Calculated properties

Q: What does DFT (LDA) give for ordered Ga0.5Al0.5As [Cm] (under uniaxial strain of +1.6% in the [100] direction, other dimensions fixed)?
A: The electron effective mass is 0.05 m_e.

Task: estimate the PET-OMAD-S (machine-learned potential) result for zinc-blende Si0.5Ge0.5 [F-43m] ((110) biaxial strain, ε = -1.2%).
Answer: volume 20.9 Å³/atom

Q: What does DFT-PBE give for IrRh2Co9 [P-62m] ((0001) biaxial strain, ε = +0.75%)?
A: The spin polarisation near the Fermi level is -34.68 %, the largest spin moment on one atom is 1.779 μB, the energy relative to the unstrained cell is 1.717 meV/atom and the mean in-plane stress, positive in tension is 3.398 GPa.

Q: What does HSE06@PBE give for HfGeSi2O8 [R3m]?
A: The theoretical smallest direct gap is 5.676 eV.

Task: estimate the DFT-PBEsol result for Al2Cu [I4/mmm] (at 12 GPa).
Answer: volume 13.0 Å³/atom
Measurements on Al2Cu (I4/mcm) at ambient pressure find a volume of 14.96 Å³/atom (diffraction).

Q: What does non-SCC DFTB (tight binding) give for β-Si3N4 [P63/m] (started as P63/m)?
A: The elastic constant C44 is 87.17 GPa.
Experiment gives Si3N4 (P63/m) a C44 of 124 GPa (β).

Task: estimate the DFT-PBEsol result for CdHgZnSe3 [Imm2] (ε_[100] = -0.75%, uniaxial).
Answer: lattice constant a 4.157 Å, lattice constant b 4.193 Å, lattice constant c 18.08 Å, density 6.484 g/cm³, mean distance to the nearest neighbour 2.545 Å and shortest distance from Cd to its first shell of neighbours 2.615 Å

Q: What does PBE+D3(BJ) give for Ga2SeS [R3m] (+3.38% shear strain between [1-100] and [0001])?
A: The hole mass (harmonic mean over directions) is 0.308 m_e, the energy relative to the unstrained cell is 0.954 meV/atom and the shear stress is 0.413 GPa.

Task: estimate the DFT (LDA) result for CuInO2 [P4mm].
Answer: density of states within about 0.2 eV of the Fermi level 0.267 states/eV per atom and mean Fermi velocity 6.024 10⁵ m/s

Task: estimate the SCAN result for scheelite-type SrWO4 ((001) biaxial strain, ε = -4.5%).
Answer: volume 13.9 Å³/atom

Task: estimate the DFT-PBE result for Sc2AlAs3 [P-6m2].
Answer: density of states within about 0.2 eV of the Fermi level 0.195 states/eV per atom

Task: estimate the DFT-PBE result for a two-dimensional (2D) nanosheet of ZrS2 (keeping the ZrSe2 lattice) (remark: without LO-TO splitting).
Answer: highest zone-center phonon 308 cm-1